Computed values

At the DFT-PBEsol level, an atomically thin sheet of ZrSe2 (uniaxial strain εxx = +2.4%, x ∥ shortest lattice vector) shows a calculated band gap of 0.4 eV.
According to DFT (r2SCAN), HgZnSe2 in P2 (remark: doubtful: it includes the strain energy of another functional's geometry) has a formation energy of -0.4 eV/atom.
At the DFT-PBE level, vacancy-ordered double perovskite Rb2TeCl6 shows a density of 2.931 g/cm³, a mean distance to the nearest neighbour of 2.817 Å, a lattice constant a of 10.50 Å and a mean distance from the Te site to its 6 nearest neighbours of 2.560 Å. Measurements on it find a density of 3.16 g/cm³ (K2PtCl6 type, 298 K, under carbon tetrachloride, pycnometry) and a = 10.25 Å (K2PtCl6 type (J1_1)).
At the PBEsol+U level, Li2TaVO6 in R3 shows a calculated band gap of 2.6 eV.
At the GFN1-xTB (tight binding) level, Ti2CN in R-3m (biaxially strained by +1% in the (0001) plane) shows a volume of 10 Å³/atom.
According to rigid-ion Morse (force field), SrCaTi2O6 in I-42m (biaxially strained by -1.2% in the (001) plane) has a volume of 12 Å³/atom.
According to MACE-MPA-0 (machine-learned potential), AuAg2Sb in P-6m2 has a bulk modulus of 70 GPa.
At the DFT-PBE level, Mg3CdZn2O6 in P3m1 shows an elastic constant C13 of 85.08 GPa, an elastic constant C33 of 167.5 GPa and an elastic constant C44 of 32.67 GPa.
At the PW91 level, an atomically thin sheet of SnSeTe (remark: doubtful) shows a work function of 5.1 eV.
At the MACE-MPA-0 (machine-learned potential) level, LuBiAl2O6 in P4/mmm (remark: without LO-TO splitting) shows a highest zone-center phonon of 818 cm-1.
At the DFT (r2SCAN) level, Li4CrF7 in F-43m shows a largest spin moment on one atom of 2.880 μB.
According to PBE+D3(BJ), SnGe in R3m has a density of states within about 0.2 eV of the Fermi level of 0.152 states/eV per atom.
At the HSE06@PBE level, ordered GeS0.25Se0.75 in Pmc21 (under uniaxial strain of -3% in the [100] direction, other dimensions fixed) shows a calculated band gap of 1.0 eV. Measurements on GeS0.25Se0.75 (alloy, Pnma) find a band gap of 1.27 eV (nanostructure, diffuse reflectance).
According to DFT-PBEsol, SrNdV2O5 in P4/mmm has a largest spin moment on one atom of 2.970 μB.
At the DFT-PBEsol level, SnBiSbS4 in I-4m2 shows a formation energy of -0.3 eV/atom.
At the PET-OMAD-S (machine-learned potential) level, BaCaTi2O6 in P4/mmm (under uniaxial strain of -1% in the [001] direction) shows a volume of 12 Å³/atom.
According to WC, an atomically thin sheet of TlI (both in-plane lattice constants changed by +0.5%) has a calculated band gap of 2.7 eV.
According to HSE06@PBE, ordered Mg0.5Zn0.5O in P3m1 (under uniaxial strain of +3.6% in the [0001] direction, other dimensions fixed) has a calculated band gap of 3.3 eV. In experiments on Mg0.5Zn0.5O (alloy, P63mc), the band gap is 4.5 eV (film).
At the vdW-DF-cx level, AuCrTe2 in P-3m1 shows a density of states within about 0.2 eV of the Fermi level of 0.368 states/eV per atom, a mean Fermi velocity of 5.209 10⁵ m/s, a spin polarisation near the Fermi level of 25.62 % and a largest spin moment on one atom of 3.122 μB.
According to DFT-PBE, an atomically thin sheet of MoSe2 (in the unit cell of MoS2) has a mean distance to the nearest neighbour of 2.516 Å, a height between the outermost atoms of 3.437 Å and a mean distance from the Se site to its 3 nearest neighbours of 2.516 Å.
According to DFT (r2SCAN), TaNbMo4P6 in Cm (biaxially strained by -1.5% in the (100) plane) has a longest distance from Mo to its first shell of neighbours of 2.470 Å and a strain normal to the (100) plane of 1.362 %.
At the WC level, NbSbBr in P3m1 shows a density of states within about 0.2 eV of the Fermi level of 0.663 states/eV per atom and a mean Fermi velocity of 3.618 10⁵ m/s.
At the DFT-PBE level, MgZn2S2Se in P3m1 (+3% biaxial strain in (0001), no Poisson relaxation) shows a calculated smallest direct gap of 1.451 eV.
According to AM05, KLaC2O6 in Cm (+3% biaxial strain in (001), no Poisson relaxation) has an energy relative to the unstrained cell of 7.637 meV/atom and a mean in-plane stress, positive in tension of 2.785 GPa.
According to PBE+U, Li6ZnS4 in P63mc has an electron effective mass of 0.37 m_e.
At the DFT-PBE level, CoAlNi in P3m1 shows a magnetic moment of 0.4 μB/atom.
According to DFT (r2SCAN), CdZn2SeTe2 in Cm has a shortest distance from Se to its first shell of neighbours of 2.456 Å and a longest distance from Se to its first shell of neighbours of 2.662 Å.
At the DFT-PBEsol level, NaPb in R-3m shows a formation energy of -0.1 eV/atom. When NaPb (I41/acd) is measured, the formation enthalpy is -45.9 kJ/mol (298 K).
At the MACE-MPA-0 (machine-learned potential) level, SnCd3Hf4O12 in Im-3 shows a formation energy of -2.7 eV/atom.
According to DFT-PBEsol, LiAlSn2O6 in R3 has a formation energy of -2.1 eV/atom.
According to DFT-PBE, ordered Sc0.6In0.4N in I4/mmm (biaxially strained by +0.5% in the (001) plane) has a lattice constant a of 3.261 Å, a lattice constant c of 22.94 Å, a density of 5.918 g/cm³, a mean distance to the nearest neighbour of 2.250 Å, a shortest distance from N to its first shell of neighbours of 2.194 Å and a longest distance from N to its first shell of neighbours of 2.374 Å.
At the DFT (r2SCAN) level, Pb3HfTi2O9 in Pm (remark: doubtful) shows an electron effective mass of 1.12 m_e.